At the r2SCAN level, BiK₆Sb (Fm3̄m) shows a heat of formation of -0.35 eV per atom.
According to PBE, Fe₅Si₂Ti (I4₁/amd) has a largest local moment of 2.60 μB, a saturation magnetisation μ_0M_s of 0.52 T, an absolute spin polarisation at the Fermi level of 90 % and an E(lowest non-FM order) − E(FM) of 211 meV per magnetic atom.
At the r2SCAN+rVV10 level, Cs2AgBiBr6 (Fm-3m) shows an energy required to release solid Br of 0.92 eV per Br atom and a mass of bromine liberated in step 1 relative to initial sample mass of 7.5 %.
At the r2SCAN level, BaRh3PbP2 (R-3m) shows a total magnetic moment per atom of 0.00 μB/atom.
At the r2SCAN level, Fe₄LiMn₂S₈ (P4̄2m) shows a total magnetic moment per atom of 0.60 μB/atom.
At the r2SCAN level, Al₅Co₅Fe₂Ti₂ (R3̄m) shows a mean atomic volume of 11.7 Å3/atom.
At the r2SCAN level, H₄Na₂Pd (I4/mmm) shows a rigidity modulus of 12.7 GPa and an elastic modulus (E) of 32 GPa.
According to r2SCAN, As₂Ba₂CrO₂Zn₂ (I4/mmm) has a D_calc of 6.14 g/cm^3 and an energy of cohesion of 4.02 eV per atom.
Measurements on AlCuGeSe4 (tetragonal) find a density of 4.75 g/cm³ (experimental density). According to r2SCANh, AlCuGeSe₄ (I4̄) has a calculated Eg^dir of 2.10 eV, a D_calc of 4.87 g/cm^3 and an energy above the convex hull of competing phases of -1 meV per atom.
At the r2SCAN level, Ca6YIr2 (C2/c) shows a Bader charge on Ir of -3.23 e.
At the r2SCAN level, Fe₆InN₂Zn (R3̄m) shows a mean atomic volume of 11.6 Å3/atom.
According to HSE06+D3, Bi₂ILaO₄ (P4/mmm) has a heat of formation of -1.98 eV per atom.
At the r2SCAN level, C₃GaTa₄ (P6₃/mmc) shows a mean atomic volume of 12.7 Å3/atom.
At the r2SCAN+U+rVV10 level, Cr₂F₆V (P4₂/mnm) shows a heat of formation of -2.73 eV per atom.
According to r2SCAN, Na₂NbO₆Ru (C2/m) has a largest local moment of 1.42 μB, a saturation magnetisation μ_0M_s of 0.00 T, an absolute spin polarisation at the Fermi level of 0.0 % and an E(lowest non-FM order) − E(FM) of -144 meV per magnetic atom.
In experiments on ZnMoO4 (wolframite, P2/c), the band gap is 3.22 eV. According to r2SCAN, ZnMoO4 (I41/a) has a calculated band-gap energy of 2.09 eV.
According to r2SCAN+rVV10, Cd₂RbSb₃Zn₂ (P4mm) has a rigidity modulus of 9 GPa and an elastic modulus (E) of 25 GPa.
According to PBE, GaVWO7 (Pm) has a heat of formation of -2.09 eV per atom.
According to r2SCAN+rVV10, AgMnP₂Se₆ (C2) has a heat of formation of -0.32 eV per atom.
According to PBE, I₂O₁₂Sr₅ (P1) has a D_calc of 4.84 g/cm^3, an energy above the convex hull of competing phases of -167 meV per atom and an energy of cohesion of 4.36 eV per atom.
At the r2SCAN level, MnAu3B (Pmmn) shows a heat of formation of -0.15 eV per atom.
At the HSE06 level, Li₂O₄SiSr (I4̄2m) shows a calculated band-gap energy of 6.94 eV.
According to r2SCAN, BaO₆ReSrTi (P4/nmm) has a heat of formation of -2.88 eV per atom.
At the r2SCAN+rVV10 level, YAgSn2Se4 (Cmmm) shows a total magnetic moment per atom of 0.00 μB/atom.
According to r2SCAN+U, MnOsO4 (P21/c) has a largest local moment of 3.66 μB, a saturation magnetisation μ_0M_s of 0.56 T, an absolute spin polarisation at the Fermi level of 38 % and an E(lowest non-FM order) − E(FM) of 30.5 meV per magnetic atom.
Measurements on RuP4 (P-1) find a volume of 15.44 Å³/atom (diffraction). At the r2SCAN level, RuP4 (C2/c) shows a mean atomic volume of 15.8 Å3/atom.
At the r2SCAN level, CoAsTe (Pbca) shows a total magnetic moment per atom of 0.00 μB/atom.
According to r2SCAN+U, Li₅Mn₄O₁₀ (P1) (metal: Li, role: cathode, start: crystal) (remark: the crystal is unstable) has a mean discharge potential against lithium with a lower cut-off of 1.5 V of 2.30 V.
At the r2SCAN+U level, MoO (P4₂/mmc) shows a calculated band-gap energy of 0.67 eV.
According to r2SCAN, CGaLu₃ (Pm3̄m) has a D_calc of 9.78 g/cm^3, an energy above the convex hull of competing phases of -80 meV per atom, an energy of cohesion of 5.33 eV per atom and a total DOS at the Fermi energy of 0.07 per eV per atom.
According to derived from the RPA on formation and cohesion (on PBEsol's orbitals), Ni2Al (P-3m1) has a RPA heat of formation per unit mass of 0.842 kJ/g.
According to HSE06, CsF₆P (R3̄) has a calculated Eg^dir of 10.02 eV.